{"formula": "C18H16BrNO4", "sg": "P2_1", "xc": "HSE06", "calculated least direct gap [eV]": 4.56, "calculated band gap with spin-orbit coupling [eV]": 4.55}
{"formula": "Rb4MgCl6", "sg": "R-3c", "xc": "HSE06", "calculated least direct gap [eV]": 6.26, "calculated band gap with spin-orbit coupling [eV]": 6.22}
{"formula": "GaPt2Hf2Sb", "sg": "I-42d", "xc": "HSE06", "calculated least direct gap [eV]": 1.30, "calculated band gap with spin-orbit coupling [eV]": 1.19, "calculated least direct gap with spin-orbit coupling [eV]": 1.19}
{"formula": "ReK4O4", "sg": "C2/m", "xc": "HSE06", "calculated least direct gap [eV]": 1.66}
{"formula": "SiO2", "sg": "C2/c", "measured": "SiO2 (P42/mnm): optical gap 8.75 eV (single crystal, 290 K, optical absorption threshold); SiO2 (quartz, P3121): band gap 9.0 eV (approximate)", "xc": "HSE06", "calculated least direct gap [eV]": 7.69, "calculated band gap with spin-orbit coupling [eV]": 7.48}
{"formula": "RaThP2", "sg": "R-3m", "xc": "r²SCAN+rVV10", "calculated least direct gap [eV]": 0.72, "calculated band gap with spin-orbit coupling [eV]": 0.54}
{"formula": "Ag3Bi3NpS8", "sg": "R-3m", "xc": "r²SCAN", "calculated least direct gap [eV]": 0.86}
{"formula": "Na3CeCl7", "sg": "Cm", "xc": "HSE06", "calculated least direct gap [eV]": 2.21, "calculated band gap with spin-orbit coupling [eV]": 2.04, "calculated least direct gap with spin-orbit coupling [eV]": 2.04}
{"formula": "C13H13Br3O3", "sg": "P-1", "xc": "HSE06", "calculated least direct gap [eV]": 4.39, "calculated band gap with spin-orbit coupling [eV]": 4.39}
{"formula": "Bi2CuScSe5", "sg": "Cmc21", "xc": "HSE06", "calculated least direct gap [eV]": 1.23, "calculated band gap with spin-orbit coupling [eV]": 0.87, "calculated least direct gap with spin-orbit coupling [eV]": 0.87}
{"formula": "Mn2AtCl3", "sg": "P-3m1", "xc": "HSE06", "calculated least direct gap [eV]": 3.43, "calculated band gap with spin-orbit coupling [eV]": 2.82}
{"formula": "CdGeAsP", "sg": "I2_12_12_1", "xc": "GW (G0W0@r²SCAN)", "calculated least direct gap [eV]": 1.03, "quasiparticle weight at valence top": 0.75, "quasiparticle weight at conduction bottom": 0.77, "calculated band gap with spin-orbit coupling [eV]": 1.00, "calculated least direct gap with spin-orbit coupling [eV]": 1.00}
{"formula": "CoBaLi2O4", "sg": "I-42m", "xc": "HSE06", "calculated least direct gap [eV]": 2.94}
{"formula": "HfNa2S3", "sg": "C2/m", "xc": "HSE06", "calculated least direct gap [eV]": 3.17, "calculated band gap with spin-orbit coupling [eV]": 2.96, "calculated least direct gap with spin-orbit coupling [eV]": 3.16}
{"formula": "PuUY2O8", "sg": "Pmmm", "xc": "HSE06", "calculated least direct gap [eV]": 2.66}
{"formula": "Sr3US6", "sg": "R-3c", "xc": "HSE06", "calculated least direct gap [eV]": 2.17, "calculated band gap with spin-orbit coupling [eV]": 1.91, "calculated least direct gap with spin-orbit coupling [eV]": 1.91}
{"formula": "Mg3LaP3", "sg": "R-3", "xc": "HSE06", "calculated least direct gap [eV]": 2.27, "calculated band gap with spin-orbit coupling [eV]": 1.81}
{"formula": "Hf3Ba2O8", "sg": "C2/m", "xc": "HSE06", "calculated least direct gap [eV]": 5.77, "calculated band gap with spin-orbit coupling [eV]": 5.70, "calculated least direct gap with spin-orbit coupling [eV]": 5.75}
{"formula": "cotunnite-type barium bromochloride", "xc": "r²SCAN+rVV10", "calculated least direct gap [eV]": 5.27}
{"formula": "Tl2YGaCl6", "sg": "R-3", "xc": "HSE06", "calculated least direct gap [eV]": 3.66, "calculated band gap with spin-orbit coupling [eV]": 3.51, "calculated least direct gap with spin-orbit coupling [eV]": 3.51}
{"formula": "LuZn3N3", "sg": "P63/mmc", "xc": "HSE06", "calculated least direct gap [eV]": 1.70, "calculated band gap with spin-orbit coupling [eV]": 1.69}
{"formula": "phosphorus oxynitride", "sg": "P1", "xc": "HSE06", "calculated least direct gap [eV]": 6.67, "calculated band gap with spin-orbit coupling [eV]": 6.67}
{"formula": "CrMgK2F6", "sg": "I4/mmm", "xc": "HSE06", "calculated least direct gap [eV]": 4.26}
{"formula": "claudetite II (arsenic(III) oxide)", "measured": "band gap 4.0 eV (monoclinic)", "xc": "HSE06", "calculated least direct gap [eV]": 4.70, "calculated band gap with spin-orbit coupling [eV]": 4.44}